GGA-PBEsol gives TaTiC2 [R3m] (remark: without LO-TO splitting) a maximum zone-center phonon frequency (no LO-TO splitting) of 721 cm-1. HSE06 hybrid DFT gives chalcopyrite GaCuTe2 [I-42d] (under uniaxial strain of +3% in the [110] direction) a mean strain normal to the load axis of -0.792 %. GGA-PBEsol gives GeSi3C4 [P-4m2] (under uniaxial strain of +3% in the [001] direction) a cell volume per atom of 10.9 Å³ per atom. DFT-LDA gives Zn2HgMgS4 [R3m] (ε_biax = +2.4% in the (0001) plane) a calculated energy gap of 0.78 eV. HSE06 hybrid DFT gives GaCdAsS [R3m] (ε_biax = +1% in the (0001) plane) a calculated direct band gap of 1.352 eV. r2SCAN meta-GGA gives NiTi2 [I4/mmm] (same cell size and shape as Ti2Pd) a mean distance to the closest neighbouring atom of 2.690 Å and a Ni-site bond length averaged over the 8 nearest neighbours of 2.690 Å. r2SCAN meta-GGA predicts that GaAgSe2 [P-4m2] (under uniaxial strain of +2.4% in the [110] direction) has a strain energy per atom of 1.231 meV atom⁻¹ and a σ (uniaxial, tension positive) of 0.703 GPa. HSE06+BSE gives insoluble anhydrite (CaSO4) an E_B of the lowest-lying direct exciton of 1.655 eV, an E_opt (first bright exciton) of 7.186 eV and a real part of the complex refractive index at 589 nm with excitonic effects of 1.715. Measurements on it find a refractive index of 1.575 (anhydrite, at 589 nm, single value). HSE03 gives CdZn3O2S2 [C2] (ε_biax = +1% in the (001) plane) a cell volume per atom of 16.7 Å³ per atom. GGA-PBEsol gives BaMn2Bi2 [P-3m1] (remark: not the ground state) an electronic DOS in a window of about ±0.2 eV centered on the Fermi energy of 1.072 states/eV per atom, a spin polarisation in the vicinity of the Fermi level of -50.68 % and a largest local spin magnetic moment μ_spin of 4.196 Bohr magnetons. In the lab, BaMn2Bi2 (ThCr2Si2-type, I4/mmm) shows an ordered moment of 3.83 μB (single crystal, for Mn, 4 K, single-crystal neutron diffraction). GGA-PBEsol gives CrY2N [R-3m] (ε_biax = +3% in the (0001) plane) an electronic DOS in a window of about ±0.2 eV centered on the Fermi energy of 0.697 states/eV per atom, a mean Fermi velocity ⟨v_F⟩ of 2.812 10⁵ m/s, a spin polarisation in the vicinity of the Fermi level of 20.03 %, a largest local spin magnetic moment μ_spin of 3.597 Bohr magnetons, a strain energy per atom of 17.49 meV atom⁻¹ and an average in-plane stress (σ_xx + σ_yy)/2 (tensile > 0) of 4.955 GPa. HSE06 hybrid DFT predicts that Heusler AlRu2Nb (uniaxial ε_[111] = +1.5%, ε_⊥ = 0) has a strain energy per atom of 4.452 meV atom⁻¹ and a σ (uniaxial, tension positive) of 6.483 GPa. PET-OMat-S (machine-learned potential) gives Al2CaS4 [I422] a G_H of 21.50 GPa, a Young's modulus (Voigt–Reuss–Hill average) of 54.60 GPa, an elastic stiffness coefficient c11 of 50.62 GPa, an elastic stiffness coefficient c12 of 32.93 GPa, an elastic stiffness coefficient c13 of 17.85 GPa and an elastic stiffness coefficient c33 of 134.3 GPa. r2SCAN meta-GGA gives PrSeF [P4/nmm] a largest local spin magnetic moment μ_spin of 1.880 Bohr magnetons. GGA-PBEsol gives CuBr3 [R-3m] (same cell size and shape as AgBr3) (remark: without LO-TO splitting) a maximum zone-center phonon frequency (no LO-TO splitting) of 151 cm-1. r2SCAN meta-GGA predicts that InRh3Mg2 [Cmmm] (under uniaxial strain of -0.75% in the [100] direction) has a lattice parameter along the a axis of 4.384 Å, a b-axis lattice constant of 13.26 Å, a c lattice constant of 3.155 Å, a mass per unit volume of 8.549 g/cm^3, a mean distance to the closest neighbouring atom of 2.691 Å and a minimum first-shell coordination distance d_min of Rh of 2.686 Å.